Calculated properties

## Zr3Rh2AuAl3 (10-10) (P-62m), 6.3 Å film
HSE06 results
work function: 3.95 eV

## Cu2Si (P-62m), (10-10) surface, 4.0 Å film
PBEsol results
work function: 4.74 eV

## neodymium monotelluride (NdTe), thin film exposing the (001) face, about 10 Å thick, with Mn for the outermost Nd
r2SCAN results
magnetic moment per atom: 2.30 μB per atom

## Ba2LaTaO6 (R-3), substitutional Na on the Ta site (NaTa), 1 in 4
PBEsol results
remark: doubtful
net spin magnetisation per cell: 4 μB

## Mg8Bi (100) (I4/mmm), 4.9 Å film
WC results
work function: 2.86 eV

## V4N2PAs (11-20) (P-6m2), 4.5 Å film
r2SCAN results
mean distance to the closest neighbouring atom: 2.048 Å
distance between the top and bottom atomic planes of the slab: 3.721 Å
closest atom–atom distance: 1.871 Å

## RuInO4 (001) (P2/c), 10.4 Å film
PBEsol results
remark: not the ground state; doubtful
surface energy: 1.19 J m-2

## AuGa2Se4 (P-42m), neutral Ga interstitial, 28-atom cell, from the pure elements
r2SCAN results
energy of formation: -1.90 eV

## Mg6MnGa2 (P-62m)
SevenNet-0 (machine-learned potential) results
remark: not the ground state
formation energy from the elements: -0.01 eV/atom

## ZnTiN2 (Pna21), In substituting for Ti, 1 in 8
DD-PBE0 results
remark: doubtful: the moment doesn't fit the electron count, so bands are partly filled on this k-mesh
computed largest energy gap near the Fermi level: 3.088 eV
computed E_gap (HOMO-LUMO): 0.000 eV
net spin magnetisation per cell: 0.750 μB
maximum spin magnetic moment on a single atom: 0.080 μB

## ZrPd2Sb (10-10) (P63/mmc), 11.5 Å film
PBEsol results
density of states within about 0.2 eV of the Fermi energy: 0.507 states/eV per atom

## Ba2SrLaRuZnO8 (Amm2)
PBEsol results
magnetic moment per atom: 0.21 μB per atom

## Mg3ZnAl (C2/m)
r2SCAN results
closest atom–atom distance: 2.652 Å

## ScVCr2O6 (R3), substitutional Zn on the Cr site (Zn_{Cr}) (site 1 of 2), 1 in 8
HSE06 results
remark: doubtful
computed largest energy gap near the Fermi level: 1.254 eV

## VNb2TaC4 (P4/mmm)
PBEsol results
remark: doubtful: the cells may differ in a second way, such as a distortion that only some of them made, so their differences needn't come from the stated change
density of states within about 0.4 eV of the Fermi energy: 0.451 states/eV per atom

## Sc4SbS3 (P63/mmc), neutral Sc-on-Sb antisite, 48-atom cell
r2SCAN results
density of states within about 0.4 eV of the Fermi energy: 0.513 states/eV per atom

## RbLi2SbBr6 (R-3)
HSE06 results
remark: doubtful: it includes the strain energy of another functional's geometry
formation energy from the elements: -1.37 eV/atom

## SrCa2In2Ge (010) (Cmcm), 5.8 Å film
r2SCAN results
surface energy: 0.44 J m-2

## YHf2Rh3 (P4/mmm), neutral Rh-on-Hf antisite defect (RhHf), 24-atom cell
HSE06 results
density of states within about 0.4 eV of the Fermi energy: 0.506 states/eV per atom

## Rh4Ag5 (I4/mmm)
PET-OMAD-S (machine-learned potential) results
isotropic shear modulus μ (Hill approximation): 47.31 GPa
E_VRH: 129.1 GPa
second-order elastic constant C11: 259.3 GPa
second-order elastic constant C12: 93.25 GPa
second-order elastic constant C13: 132.9 GPa
second-order elastic constant C33: 192.8 GPa

## LaY5As6 (C2/m), (010) surface, 6.2 Å film
r2SCAN+SOC results
work function: 3.84 eV

## Be2Cd3SSe4 (Imm2)
r2SCAN results
cell volume per atom: 23.0 Å³/atom

## Ti3Cu4Al2 (P-3m1)
r2SCAN results
lattice constant a: 4.262 Å
unit-cell parameter c: 7.958 Å
ρ: 5.992 g/cm^3
mean distance to the closest neighbouring atom: 2.546 Å
closest atom–atom distance: 2.531 Å

## ordered AlP0.8Sb0.2 (100) (I-4), 4.4 Å film
SCAN+rVV10 results
E_vac − E_CBM: 4.98 eV

## VPt3S2Se6, nanosheet
r2SCAN+D3(BJ) results
E_vac − E_VBM: 5.51 eV

## NaPbIrH6 (110) (F-43m), 5.2 Å film
MACE-MPA-0 (machine-learned potential) results
surface energy: 0.19 J m-2

## cubic magnesium peroxide
r2SCAN results
computed largest energy gap near the Fermi level: 4.586 eV
computed E_gap (HOMO-LUMO): 4.586 eV
lab value: MgO2 (Pa-3): optical gap = 4.41 eV (nanostructure, UV-Vis absorption)

## La2Y4LiAg5 (I4/mmm)
PET-OMat-S (machine-learned potential) results
cell volume per atom: 25.6 Å³/atom

## hexagonal LaCl3 (P63/m)
r2SCAN results
formation energy from the elements: -2.79 eV/atom
lab value: formation enthalpy = -253.1 kcal/mol, or -2.744 eV/atom (298 K)

## hexagonal YGaO3 (P63cm), substitutional Ba on the Y site (BaY) (site 1 of 2), 1 in 6
r2SCAN results
net spin magnetisation per cell: 1 μB
maximum spin magnetic moment on a single atom: 0.281 μB

## La4Si2Sb (I-42d), substitutional Cu on the Si site (CuSi), 1 in 8
r2SCAN+SOC results
density of states within about 0.4 eV of the Fermi energy: 0.715 states/eV per atom

## Ti15Te10Br2 (Cm), close pair
LDA results
density of states within about 0.4 eV of the Fermi energy: 0.833 states/eV per atom